crystal & symmetry & case & method & remark & result & measured \\
\hline
Cd2ZnTe3 & I-4m2 & Mn substituting for Zn, 1 in 5 & PBE0 & - & theoretical largest spacing between adjacent energy levels near the Fermi level 2.505 eV; theoretical ε(lowest unoccupied) − ε(highest occupied) 2.505 eV; maximum spin magnetic moment on a single atom 4.427 Bohr magnetons & - \\
tantalum niobium nitride (TaNb$_2$N$_3$) & Amm2, orthorhombic & W$_{\mathrm{Ta}}$ center, 11.1% W-doped & PW91 & - & density of states within about 0.4 eV of the Fermi energy 0.086 states/eV per atom & - \\
tantalum vanadium carbide (Ta$_4$VC$_5$) & R-3m, rhombohedral & - & DFT-PBE & - & density of states within about 0.4 eV of the Fermi energy 0.386 states/eV per atom & - \\
ordered AlP$_{0.6}$Sb$_{0.4}$ & I-4m2, tetragonal & - & DFT-PBEsol & - & enthalpy of formation -0.32 eV per atom & - \\
L10 NiFe & - & (110) slab, 10.7 Å slab & rVV10 & - & E$_{vac}$ − E$_F$ 4.85 eV & - \\
Mo1 S1 Te1 & P-3m1, trigonal & two-dimensional (2D) nanosheet, 2-layer stack & PBE+D3(BJ) & - & cleavage energy E$_{cl}$ 0.52 J m⁻² & - \\
NaNbO3 & R3c & (11-20) surface, 8.1 Å film & DFT (LDA) & - & surface energy σ 1.29 J m⁻² & - \\
indium arsenide & Imm2, orthorhombic & neutral Vac$_{\mathrm{As}}$ center, 32-atom supercell at +2.25% (110) epitaxial strain & DFT-HSE06 & doubtful & M$_{tot}$ per cell 1 Bohr magnetons & - \\
Bi4Sb2STe8 & C2/m & - & r2SCAN+rVV10 & - & V/N 33.3 Å^3/atom & - \\
Al1 Ga2 N1 P2 & Imm2, orthorhombic & (100) slab, 3.6 Å slab & revPBE & - & CBM depth below vacuum 3.94 eV & - \\
Zn2SSe & P-4m2 & - & HSE06@PBE & - & theoretical largest spacing between adjacent energy levels near the Fermi level 2.522 eV; theoretical ε(lowest unoccupied) − ε(highest occupied) 2.522 eV & - \\
barium nickel sulfide (BaNiS$_2$) & P4/nmm, tetragonal & Al$_{\mathrm{Ni}}$ center, 12.5% Al-doped & DFT-PBEsol & doubtful & M$_{tot}$ per cell 0.931 Bohr magnetons; maximum spin magnetic moment on a single atom 0.166 Bohr magnetons & - \\
titanium disilicide & - & (001) surface slab, thickness: approx. 8 Å & PBE+SOC & - & theoretical E$_g$ 0.00 eV & - \\
InSb3Se4TeS & - & sheet & DFT-HSE06 & - & theoretical E$_g$ 0.94 eV & - \\
Mo$_3$Ru$_6$Co intermetallic & P3m1, trigonal & Cr$_{\mathrm{Mo}}$ center (site 1 of 3), 16.7% Cr-doped & DFT-PBEsol & - & unit-cell edge length a 2.700 angstrom; c-axis lattice parameter 21.42 angstrom; average distance from the dopant site to its 12 nearest neighbors 2.665 angstrom; per-atom volume change ΔV/V$_0$ -1.335 % & - \\
4H-cadmium iodide & P6$_3$mc, hexagonal & Te$_{\mathrm{I}}$ center (site 1 of 2), 1 of 16 replaced & r2SCAN+D4 & - & theoretical largest spacing between adjacent energy levels near the Fermi level 1.923 eV; theoretical ε(lowest unoccupied) − ε(highest occupied) 0.000 eV & undoped CdI2 (P63mc): band gap 3.47 eV (an indirect gap, at an unstated temperature, from the absorption edge) \\